Hf5TiC6 (P-3m1), neutral C vacancy (site 3 of 3), 36-atom cell, from the pure elements | DFT-PBEsol | energy of formation 1.1 eV
CuCoS₂, slab model of the (112̄0) surface, thickness t ≈ 12 Å (ordered-cell indices), Zn substitution at the outermost Co sites | DFT (LDA) | work function 5.3 eV
InBi₃Te₄ (I4/mmm, tetragonal) | r²SCAN+D4 | D(E) averaged from about 0.2 eV below to about 0.2 eV above EF 0.494 states/eV per atom
Hf₂SnSe₆, lead substitutional on tin in a sheet, 1 of 4 replaced | r²SCAN+rVV10 (remark: doubtful: it includes the strain energy of another functional's geometry) | substitution energy E_sub 1.0 eV
MnFe₂Ni₃ (P4/nmm, tetragonal) | PBEsol+DMFT | largest screened d-shell local moment in the paramagnetic phase 2.763 μ_B | max. instantaneous d moment 3.158 μ_B
SrNi₂Al₉ (P6/mmm, hexagonal) | DFT (r2SCAN) | D(E) averaged from about 0.4 eV below to about 0.4 eV above EF 0.325 states/eV per atom
AgC₄NH₃I (P1̄, triclinic) | r²SCANh | calculated maximum gap around the Fermi energy 2.479 eV | calculated occupied-unoccupied gap 2.479 eV [measured: optical gap = 2.92 eV (powder, diffuse reflectance)]
CaAl2Te4 (Cccm), Bi substituting for Te (site 2 of 2), 1 in 16 | optB86b-vdW | net spin magnetisation per cell 1 μ_B | largest on-site spin moment 0.393 μ_B
Ti₂MoAl (110) (P4/mmm, tetragonal), 13.7 Å thin film | rev-vdW-DF2 | work function 4.7 eV
thortveitite-type In2Ge2O7 (C2/m), Li substituting for In, 1 in 6 | hybrid DFT (HSE06) (remark: doubtful) | calculated maximum gap around the Fermi energy 1.738 eV [measured: undoped In2Ge2O7 (C2/m): band gap = 4.43 eV]
ordered In₀.₅Ga₀.₅Se₀.₂₅S₀.₇₅ (Fmm2, orthorhombic) | DFT (r2SCAN) (remark: doubtful: the cell and its end members may not have kept one structure) | ΔH_mix relative to InGaSe₂ (I4/mcm) and InGaS₂ (I4/mcm) 2.923 meV/atom
L10 VIr (101), 13.1 Å thin film | DFT-PBEsol | D(E) averaged from about 0.2 eV below to about 0.2 eV above EF 0.848 states/eV per atom
Ag₂TlAsS₄ (010) (I222, orthorhombic), 10.1 Å thin film | DFT (r2SCAN) | calculated band-gap energy 1.3 eV
La₂Au₂Al (100) (P4/mbm, tetragonal), 11.8 Å thin film | DFT (r2SCAN) | work function 2.6 eV
cadmium metastannate (CdSnO₃) (R3c, rhombohedral), (112̄0) slab, 8.3 Å thin film | DFT-PBEsol | E_vac − E_CBM 5.8 eV
Ti₃MoC₃N (R3m, rhombohedral), oxygen substitutional on carbon (site 1 of 3), 1 of 12 replaced | hybrid DFT (HSE06) | D(E) averaged from about 0.4 eV below to about 0.4 eV above EF 0.240 states/eV per atom
IrRuPt₈Ni₂Si₈ (Pm, monoclinic) | DFT (r2SCAN) | D(E) averaged from about 0.4 eV below to about 0.4 eV above EF 0.398 states/eV per atom | ΔH_mix relative to RuPt₄NiSi₄ (Amm2) and IrPt₄NiSi₄ (Amm2) -1.118 meV/atom
Cd₅Pb₃Sn₂Se₄Te₆ (C2, monoclinic) | DFT (r2SCAN) (remark: doubtful: the gap is so narrow that the bands may be inverted) | harmonic average of the effective mass of holes over crystal directions 0.282 mₑ
Zr₂Ni₂GeSb (110) (I4̄2d, tetragonal), 6.3 Å thin film | HISS (remark: doubtful: it includes the strain energy of another functional's geometry) | specific surface energy 1.8 J/m^2
TaMo₃Ge₄Si₄ (Pm, monoclinic), gallium substitutional on silicon (next to 3 Ge, 3 Mo, 2 Si and 2 Ta), 1 of 8 replaced | DFT (r2SCAN) | D(E) averaged from about 0.4 eV below to about 0.4 eV above EF 0.285 states/eV per atom
ordered In₀.₂₅Al₀.₇₅As₀.₅Sb₀.₅ (Cmm2, orthorhombic), neutral antimony on the indium site, vs. pure elements, 32 atoms/cell | SCAN+rVV10 (remark: doubtful: it includes the strain energy of another functional's geometry) | energy of formation 1.7 eV
anti-CdI2-type dititanium oxide, fluorine substitutional on oxygen, 1 of 9 replaced | DFT-PBEsol | substitution energy E_sub 2.3 eV
Cs₂Te₃ (100) (Immm, orthorhombic), 8.8 Å thin film | TASK | ionization potential (IP) 3.2 eV
Fe2HfSi2 (Pbcm), (010) surface, 6.9 Å film | vdW-DF-C09 (remark: doubtful) | total magnetic moment per atom 0.2 Bohr magnetons per atom
BaZn2Al4Ga (Immm) | PET-MAD-S 1.6 (machine-learned potential) | modulus of rigidity (Hill average) 36.24 GPa | Hill-averaged Young's modulus 90.81 GPa | highest Γ-point phonon frequency of the simulation cell 335.2 cm⁻¹ | ΔH_mix relative to BaZn₂Al₅ (Immm) and BaZn₂Ga₅ (Immm) 11.40 meV/atom | Poisson's ratio (Hill) 0.253 | longitudinal wave speed cL in a polycrystal 4.855 km s⁻¹
Ta₄Al₅ (I4/mmm, tetragonal) | DFT (r2SCAN) | calculated band-gap energy 0.0 eV
L12 Ni₃Ge, scandium substitutional on nickel, 1 of 24 replaced | DFT (r2SCAN) | D(E) averaged from about 0.4 eV below to about 0.4 eV above EF 0.572 states/eV per atom
calcium molybdate (CaMoO₄) (I4₁/amd, tetragonal), (110) slab, 7.8 Å thin film | DFT (r2SCAN) | E_vac − E_CBM 3.8 eV
Pb₂TiNbO₆ (Fm3̄m, cubic), aluminum substitutional on lead, 1 of 8 replaced | SCAN+rVV10 | D(E) averaged from about 0.4 eV below to about 0.4 eV above EF 0.214 states/eV per atom
Hf₁₀VSnSb₄ (C2, monoclinic), bismuth substitutional on antimony, 1 of 8 replaced | r²SCAN+rVV10 (remark: doubtful: it includes the strain energy of another functional's geometry) | substitution energy E_sub 1.0 eV
Pd₂Sn (Pnma, orthorhombic), cobalt substitutional on tin, 1 of 8 replaced | DFT-PBEsol | cell parameter a 5.603 Å | cell length b 4.226 Å | length of lattice vector c 8.137 Å | doped-site bond distance d_avg, averaged over the 10 nearest neighbours 2.709 Å | change in cell volume per atom -2.293 %
BaCu4P2 (R-3m), Cd substituting for Cu (6-fold site), 1 in 16 | r²SCAN+SOC | D(E) averaged from about 0.4 eV below to about 0.4 eV above EF 0.222 states/eV per atom